{"formula": "SnHg3Se4", "sg": "I4/mmm", "xc": "PET-OMat-S (machine-learned potential)", "bulk modulus [GPa]": 53}
{"formula": "GdO2", "sg": "C2/m", "xc": "HSE06", "bulk modulus [GPa]": 144}
{"formula": "Fe2Al3Ga", "sg": "C2", "case": "on the lattice of Ru2Al3Ga", "xc": "PBEsol", "bulk modulus [GPa]": 108}
{"formula": "Mg2Zn3SSe4", "sg": "R3m", "xc": "MACE-MPA-0 (machine-learned potential)", "bulk modulus [GPa]": 54}
{"formula": "Zr2RuCo", "sg": "R-3m", "xc": "PET-OMat-S (machine-learned potential)", "remark": "not the ground state", "bulk modulus [GPa]": 157}
{"formula": "Bi3Te2S2", "sg": "C2/m", "xc": "PET-MAD-S 1.6 (machine-learned potential)", "remark": "doubtful: it relaxed to a cell whose proportions differ from the given one's by over 8%", "bulk modulus [GPa]": 27}
{"formula": "Hf3S", "sg": "P6_322", "xc": "r2SCAN", "bulk modulus [GPa]": 132}
{"formula": "Rh2CuGe", "sg": "Fm-3m", "xc": "SevenNet-0 (machine-learned potential)", "bulk modulus [GPa]": 200}
{"formula": "B2 TiRu", "xc": "PBEsol", "bulk modulus [GPa]": 235}
{"formula": "PbReF6", "sg": "R-3m", "xc": "PBEsol", "bulk modulus [GPa]": 64}
{"formula": "Mo3Au2", "sg": "I4/mmm", "case": "at the lattice parameters of Nb3Au2", "xc": "PET-MAD-S 1.6 (machine-learned potential)", "bulk modulus [GPa]": 126}
{"formula": "Ni7Cd", "sg": "Fm-3m", "xc": "r2SCAN", "remark": "doubtful", "bulk modulus [GPa]": 187}
{"formula": "HgBe2Te3", "sg": "Imm2", "xc": "SG4", "bulk modulus [GPa]": 54}
{"formula": "MnPd2Pt9", "sg": "P4/mmm", "case": "at the lattice parameters of MnCo2Pt9", "xc": "MACE-MPA-0 (machine-learned potential)", "bulk modulus [GPa]": 278}
{"formula": "Ni5TlAs", "sg": "P4/mmm", "xc": "PET-OMat-S (machine-learned potential)", "bulk modulus [GPa]": 149}
{"formula": "ZrRu3Ge2Si2", "sg": "Pm", "xc": "MACE-MPA-0 (machine-learned potential)", "bulk modulus [GPa]": 148}
{"formula": "Rh2CoAl3", "sg": "P4/mmm", "xc": "PET-OMat-S (machine-learned potential)", "bulk modulus [GPa]": 183}
{"formula": "C4H8N2S2", "sg": "C2/c", "xc": "r²SCAN+rVV10", "bulk modulus [GPa]": 15}
{"formula": "NiAl", "sg": "R-3m", "xc": "r2SCAN", "bulk modulus [GPa]": 160, "experimental value": "NiAl (Pm-3m): bulk modulus = 158 GPa"}
{"formula": "Hg2Zn4SSe5", "sg": "Cm", "xc": "Stillinger-Weber (force field)", "bulk modulus [GPa]": 64}
{"formula": "Ta4Nb5", "sg": "P-3m1", "xc": "PBEsol", "bulk modulus [GPa]": 196}
{"formula": "Ti3Pt12Cu", "sg": "P4/mmm", "case": "at the lattice parameters of Mn3Pt12Cu", "xc": "r2SCAN", "bulk modulus [GPa]": 261}
{"formula": "KHgCl3", "sg": "Pm-3m", "xc": "SevenNet-l3i5 (machine-learned potential)", "bulk modulus [GPa]": 27}
{"formula": "MgMoO4", "sg": "I4_1/a", "xc": "PBEsol", "bulk modulus [GPa]": 104}